compound	symmetry	case	functional	remark	result	observed
MgMn2O4	I41/amd	-	r2SCAN	-	bulk modulus 144 GPa	MgMn2O4 (tetragonal spinel, I41/amd): bulk modulus 155.1 GPa (high-pressure synchrotron powder XRD)
Cu$_{4}$S$_{3}$	No. 176	(10$\bar{1}$0) surface	PBEsol	-	work function 5.87 eV	-
MgCdSi2As4	I-4	(100) surface	r2SCAN+rVV10	-	surface energy 1.05 J/m2	-
CsRbBa$_{3}$RhTa$_{3}$O$_{13}$	No. 63	-	HSE06	-	calculated least direct gap 2.73 eV	-
Ti2PTe2	R-3m	-	r2SCAN+rVV10	-	exfoliation energy 22.6 meV/Å²	-
lithium ditellurite	No. 60	-	r2SCAN	-	magnetic moment 0.00 μB/atom	-
Na3ScCl6	P1	-	r2SCAN+rVV10	-	shear modulus 10 GPa; Young's modulus 25 GPa	-
Sr5Ga2Ge	I4/mcm	(103) surface	r2SCAN	-	surface energy 0.58 J/m2	-
YNi4Zn2	I4/mmm	-	r2SCAN	-	shear modulus 46 GPa; Young's modulus 124 GPa	-
ordered SnSe$_{0.75}$S$_{1.25}$	No. 8	-	HSE06	-	calculated band gap 1.31 eV	SnSe0.75S1.25 (alloy, P-3m1): optical gap 1.71 eV (300 K, piezoreflectance)
KNaMgSnSe$_{4}$	No. 13	-	HSE06	-	calculated least direct gap 1.73 eV	-
Ba$_{4}$Nd$_{4}$Cd$_{4}$OF	No. 82	-	r2SCAN+rVV10	-	density 5.85 g/cm³; energy above competing phases 85 meV/atom; states at Fermi level 0.79 per eV per atom	-
Bi$_{2}$TiO$_{5}$	No. 8	(20$\bar{1}$) surface	r2SCAN	-	surface energy 0.93 J/m2	-
RbSc$_{2}$Ti$_{3}$N$_{6}$	No. 156	-	r2SCAN	-	shear modulus 118 GPa; Young's modulus 293 GPa	-
t-zirconium(IV) oxide	-	-	r2SCAN	-	shear modulus 71 GPa; Young's modulus 188 GPa	Young's modulus 210 GPa (tetragonal, ceramic, approximate value, Y2O3-stabilised); ZrO2 (monoclinic, P21/c): shear modulus 96.5 GPa
Ta$_{14}$HgTe$_{2}$Se$_{2}$	No. 115	-	r2SCAN+rVV10	-	density 13.01 g/cm³; energy above competing phases 25 meV/atom; cohesive energy 6.96 eV/atom; states at Fermi level 0.63 per eV per atom	-
Ta$_{8}$Pt$_{2}$C$_{7}$	No. 166	-	r2SCAN	-	density 15.41 g/cm³; energy above competing phases 60 meV/atom; cohesive energy 8.20 eV/atom; states at Fermi level 0.36 per eV per atom	-
MgCd$_{2}$BeS$_{4}$	No. 82	-	HSE06	-	calculated band gap 3.33 eV	-
V$_{3}$Tc$_{2}$	No. 139	(112) surface	r2SCAN	-	work function 4.24 eV	-
Y2Bi4O8Te	P4/mmm	neutral Bi vacancy	r2SCAN+rVV10	unsure	change of the net moment by a vacancy 0.00 μB	-
Cu$_{11}$O$_{3}$	No. 119	-	r2SCAN	the magnetic order is undecided	largest atomic moment 0.15 μB; magnetisation 0.02 T; size of the spin polarisation at Fermi level 1 %; lead of parallel spins over the best other order 2 meV per magnetic atom	-
In6Al6SbAs11	P2221	-	r2SCAN+rVV10	-	calculated band gap 1.04 eV	-
Sr$_{4}$Ta$_{2}$O$_{9}$	No. 165	-	HSE06	-	calculated least direct gap 5.78 eV	-
Fe4CoAs4	Cm	-	r2SCAN	-	magnetic moment 1.16 μB/atom	-
Ba$_{2}$Cu$_{3}$Ag$_{14}$	No. 166	-	r2SCAN	-	bulk modulus 78 GPa	-
NaTa$_{3}$N$_{4}$	No. 164	(01$\bar{1}$1) surface	r2SCAN	-	surface energy 1.35 J/m2	-
LaYMgO$_{4}$	No. 62	-	r2SCAN	-	shear modulus 35 GPa; Young's modulus 94 GPa	-
Li$_{4}$CaO	No. 129	-	r2SCAN	-	formation energy -1.03 eV/atom	-
Sr$_{3}$Ga$_{2}$O$_{6}$	No. 139	-	r2SCAN	-	bulk modulus 126 GPa	-
InTaF$_{6}$	No. 166	-	r2SCAN	-	bulk modulus 20 GPa	-
NaCu2Sn	P-3m1	-	r2SCAN+rVV10	-	volume 19.9 Å³/atom	-
Li$_{4}$SrSb$_{2}$	No. 166	-	HSE06+D3	-	volume 21.1 Å³/atom	-